DFT results

Formula  Symmetry  System  observed  Theory  Remark  Result
Pb2SeS  R-3m  -  -  perturbation theory (r2SCAN)  -  high-frequency dielectric constant ε∞ used in the AMSET calculation 15.9
Ta4Nb4Ru  No. 139  -  -  r²SCAN  -  r2SCAN electron-phonon resistivity at 300 K in the lowest-resistivity direction 16.42 μΩ-cm; r2SCAN electrical resistivity anisotropy ratio (max/min) 2.11; r2SCAN electron-phonon resistivity at 77 K in the Ziman approximation 3.96 μΩ-cm; r2SCAN phonon-limited TCR at 300 K 0.361 % per K; Drude relaxation time at 300 K (r2SCAN) 6.1 fs; ħω_p (r²SCAN) 5.65 eV
CuPS  Pnma  -  -  r²SCAN  without scattering by electrons  mean κ_lat at 300 K with no phonon–isotope scattering (r2SCAN phonon BTE) 10.05 W/(m K)
ordered Mg0.5Cd0.5S  No. 115  -  -  r²SCAN  -  rigidity modulus 19 GPa; E-modulus 51 GPa
RhCu8 (301) surface  No. 139  -  -  r²SCAN  -  surface formation energy 1.62 J/m^2
zinc-blende cadmium telluride  No. 216  -  band gap = 1.45 eV (cubic)  DD-RSH-CAM with spin-orbit coupling  -  theoretical band gap 1.62 eV
Mg2CdTe3  No. 44  -  -  r2SCAN+rVV10  -  ρ 4.46 g/cm³; energy relative to competing phases 2 meV per atom; cohesive energy (E_coh) 2.93 eV/atom
AuAsO4  C2/c  -  -  r2SCAN+U  -  BTE-calculated LTC along the a axis at 300 K using r2SCAN+U 11.52 W/(m K); lattice contribution to the thermal conductivity along b at 300 K (Peierls–Boltzmann equation, r2SCAN with a Hubbard U correction) 3.99 W/(m K); r²SCAN+U Boltzmann transport lattice thermal conductivity κ_lat along [001] at 300 K 10.82 W/(m K); phonon thermal conductivity κph in the direction where it is highest, from the Boltzmann equation with r2SCAN+U at 300 K 12.50 W/(m K); mean free path at which the normalized cumulative κph reaches 0.5 at 300 K in r²SCAN+U BTE calculations 44.3 nm; orientation-averaged κph at 300 K with all elements monoisotopic (Boltzmann transport, r2SCAN with a Hubbard U correction) 8.67 W/(m K)
Ba3P4  No. 43  -  -  r²SCAN  -  bulk modulus B0 37 GPa
K2SiAs2  No. 72  -  -  r²SCAN  -  heat of formation -0.59 eV/atom
Ti2Nb3Mo4  P-3m1  (21-33) surface  -  r2SCAN+rVV10  -  work function 3.87 eV
LuAl3C3  P63/mmc  wavelength: 670, thickness: 2500, diameter: 30, bias: 5, gap: HSE06, bands: semilocal, permittivity: 25  -  a photodiode's simulation (drift-diffusion from r2SCAN+rVV10 and HSE06, with an input set by hand)  with an input set by hand  quantum efficiency η at λ = 670 nm 0.00 %; product of 3 dB bandwidth and QE 0.00 GHz
MgNiMn3O8  No. 31  temperature: 300  -  HSE06  without scattering by spins  HSE06 BTE lattice thermal conductivity κL in the best-conducting direction at 300 K 19.98 W/(m K); isotropic average of κl at 300 K in the absence of isotopic disorder (HSE06 Boltzmann transport calculation) 16.14 W/(m K); lattice thermal conductivity along the a axis at 300 K from the Boltzmann transport equation with HSE06 19.98 W/(m K); lattice thermal conductivity along the b axis at 300 K from the Boltzmann transport equation with HSE06 18.65 W/(m K); BTE-predicted c-direction phonon thermal conductivity κph at 300 K in HSE06 9.26 W/(m K)
Ca3MoO6  No. 14  -  -  HSE06  -  ε∞ 4.06; frequency of the lowest Γ-point optical mode 79 cm-1; maximum phonon frequency ω_max at Γ (with NAC) 804 cm-1
β-hafnium molybdate  No. 15  -  -  a fit to the RPA's screening (on r2SCAN's bands)  -  inverse screening length μ 1.38 Å⁻¹
barium magnesium disilicate  No. 15  -  -  r2SCAN+rVV10  -  rigidity modulus 37 GPa; E-modulus 97 GPa
CdBe2Se3  Cc  -  -  r²SCAN  -  lattice contribution to the thermal conductivity at 300 K, maximized over direction (Boltzmann equation, r2SCAN functional) 8.71 W/(m K)
Sc5PS4  No. 71  -  -  r²SCAN  -  heat of formation -2.06 eV/atom
orthorhombic barium disilicide  -  start: r²SCAN  BaSi2 (Pnma): smallest direct gap = 1.39 eV (film, 500 nm, 295 K, direct absorption edge from photocurrent spectrum)  G₀W₀@r2SCAN  -  G0W0-corrected r2SCAN minimum direct band gap 1.57 eV; difference between the direct and fundamental band gaps (G0W0 from r2SCAN) 0.13 eV
K2Mg3SiP4  No. 72  temperature: 300  -  Boltzmann equation in r2SCAN  -  κl,avg (300 K, phonon BTE, r2SCAN) 2.14 W/(m K); worst-direction phonon thermal conductivity kph at 300 K (Boltzmann transport, r2SCAN) 0.92 W/(m K); κL,max/κL,min at 300 K (r2SCAN, BTE) 3.21; mean relative phonon linewidth at 300 K (BTE, r2SCAN) 2.24 %; wave-like tunneling fraction of the lattice thermal conductivity at 300 K from the Boltzmann transport equation with r2SCAN 12.56 %
Ba2Cu(AsO4)2  No. 12  -  -  r²SCAN  without LO-TO splitting  highest Γ-point phonon frequency 884 cm-1
PrBO3  Pnma  (210) surface  -  r²SCAN  -  surface formation energy 0.93 J/m^2
CuGeAsSe  No. 29  -  -  HSE06  -  theoretical lowest direct bandgap 0.75 eV; ρ 5.48 g/cm³; energy relative to competing phases -11 meV per atom
B2 ScAl  -  -  -  r2SCAN+rVV10  -  cell volume per atom 19.0 Å³ per atom